At the r2SCAN level, CdZnGaAl₂ (I4mm) shows a heat of formation of 0.08 eV per atom. According to PBEsol, InAl₃As₂Sb₂ (R3m) ((0001) in-plane biaxial strain of +3%, no out-of-plane cell relaxation) (remark: without LO-TO splitting) has a highest-frequency Γ mode without LO–TO splitting of 342 cm-1. At the HSE06 level, In₄AlGaP₂As₄ (Cm) (+1.5% equibiaxial strain in (001)) shows a minimum optical phonon frequency ω_min at the Γ point (imaginary modes negative) of 49.65 cm-1. At the OFR2 level, NaYS₂ (I4₁/amd) shows a calculated minimum direct energy gap of 2.169 eV. At the HSE06+BSE level, Mg₅ZnO₆ (P31m) shows an index of refraction at 589 nm (excitons included) of 1.807. According to CAM-B3LYP, PbAt₂ (P6₃mc) (-1.2% [11-20] uniaxial strain) has a calculated minimum direct energy gap of 4.525 eV. Measurements on Na3InP2 (P21/c) find a band gap of 1.37 eV (powder, UV-Vis reflectance). At the sX-LDA level, Na₃InP₂ (Ibam) shows a calculated E_g of 1.01 eV. At the PBEsol level, Pd5PtGe3 (Amm2) shows a calculated E_g of 0.00 eV.